First-principles data

Crystal; Space group; Case; Method; Remark; Result; measured
BiSbO₂Te₂; Cmmm, No. 65; at 1.5 GPa; r2SCAN meta-GGA; -; volume per atom 23.4 Å^3/atom; -
δ-tungsten mononitride; -; -; revPBE; -; "DOS within ~0.2 eV of E_F 0.530 states/eV per atom; average band velocity magnitude at E_F 6.866 10⁵ m/s"; -
lonsdaleite (C); P63/mmc; -3% biaxial strain in the (10-10) plane; non-SCC DFTB (tight binding); -; "strain energy 47.15 meV/atom; avg. in-plane stress (+ = tension) -47.36 GPa"; -
AlGa₂InO₆; R3, No. 146; +1% biaxial strain in the (0001) plane; HSE06@PBE; -; computed energy band gap 3.84 eV; -
WZr₄Si₅; R-3m, No. 166; -; r2SCAN meta-GGA; -; volume per atom 18.8 Å^3/atom; -
ScB₅N₆; P-6m2, No. 187; -; rVV10; -; DOS within ~0.4 eV of E_F 0.091 states/eV per atom; -
Zr₃Cl₄F₂; -; nanosheet, +1.5% uniaxial strain in its plane, at right angles to a shortest lattice vector, other dimensions held; PW91; -; electron affinity (EA) 2.90 eV; -
zirconium orthosilicate; P-4m2, No. 115; -; DFT (PBEsol); -; computed energy band gap 1.95 eV; ZrSiO4 (body-centred tetragonal, I41/amd): band gap 6.5 eV (approximate)
Pt₂VSe₄Te₂; C2/m, No. 12; -1.6% uniaxial strain along [010]; PBE+D3(BJ); -; magnetic moment per atom 0.18 μB/atom; -
CsCl-type cobalt monosilicide; -; -; DFT (PBEsol); -; magnetic moment per atom 0.26 μB/atom; -
La₄S₅O; Cm, No. 8; -; DFT (PBE); -; "cell parameter a 17.12 Å; b-axis length 4.289 Å; lattice parameter c 7.797 Å; D_calc 4.704 g/cm³; average nearest-neighbor distance 2.685 Å; lattice angle β of the conventional cell 115.5 °"; -
ordered Sc₀.₅Ga₀.₅N; R-3m, No. 166; -; DFT (PBEsol); without LO-TO splitting; maximum zone-center phonon frequency (no LO-TO splitting) 637 cm-1; -
W₃Ta; R-3m, No. 166; -; MS2; -; DOS within ~0.4 eV of E_F 1.021 states/eV per atom; -
purple plague (AuAl₂); Fm-3m, No. 225; +1% uniaxial strain along [111]; optB88-vdW; -; volume per atom 19.2 Å^3/atom; unstrained AuAl2 (Fm-3m): volume 18.00 Å³/atom (diffraction)
ordered Cd₀.₅Zn₀.₅O; P-6m2, No. 187; -; MS2; -; DOS within ~0.2 eV of E_F 0.020 states/eV per atom; -
Ir₅Ru₃; Amm2, No. 38; -1.2% biaxial strain in the (001) plane; LAK; doubtful: the k-mesh, or the interpolation on it, may be too coarse; DOS within ~0.2 eV of E_F 0.903 states/eV per atom; -
MnAg₂GeTe₄; I-42m, No. 121; -; DFT (PBEsol); not the ground state; formation energy per atom 0.17 eV/atom; -
WMoS4; P-6m2; -; HSE06@PBE; -; computed energy band gap 1.40 eV; WMoS4 (alloy, P63/mmc): band gap 1.4 eV (photoluminescence at ambient conditions)
AlSc₅N₆; P-6m2, No. 187; -; r2SCAN+rVV10; -; "orientationally averaged effective hole mass (harmonic average) 0.378 m_e; Voigt–Reuss–Hill shear modulus 76.90 GPa; Young's modulus (Voigt–Reuss–Hill average) 201.6 GPa; ν_H 0.311"; -
AlInSc₂N₄; P2/m, No. 10; -3% biaxial strain in the (010) plane, other dimensions held; DFT (PBE); doubtful; orientationally averaged effective hole mass (harmonic average) 0.456 m_e; -
corundum-type indium sesquioxide; -; -; r2SCAN+D3(BJ); doubtful: it includes the strain energy of another functional's geometry; total-energy difference E − E_Pbcn -14.54 meV/atom; -
MgMnF4; Cmmm; -; DFT (PBEsol); -; volume per atom 12.0 Å^3/atom; -
Sr2TiSnO6; P4/mmm; at 9 GPa; B3LYP; -; computed smallest direct gap 5.106 eV; -
LaH2F; P6/mmm; -2% uniaxial strain along [11-20]; DFT (PBEsol); -; "min. optical phonon freq. at Γ (imag. as negative) 36.20 cm-1; mean high-frequency relative permittivity 3.992"; -